First-principles data

Q: What does hybrid DFT (HSE06) give for Zr<sub>4</sub>CdGa (I422) (uniaxial [110] strain of -2%)?
A: The cell volume per atom is 21 Å^3/atom.

Q: What does r²SCAN+D3(BJ)-ATM give for zincblende gallium phosphide (F-43m)?
A: The cell volume per atom is 20 Å^3/atom.
In the lab, it shows a volume of 20.24 Å³/atom (diffraction).

Task: estimate the hybrid DFT (HSE06) result for Zr<sub>3</sub>Ti<sub>2</sub>Ag (P4/mmm).
Answer: cell volume per atom 20 Å^3/atom

Q: What does MACE-MPA-0 (machine-learned potential) give for Mg<sub>3</sub>Sc<sub>2</sub>Ru (P4/mmm)?
A: The cell volume per atom is 21 Å^3/atom.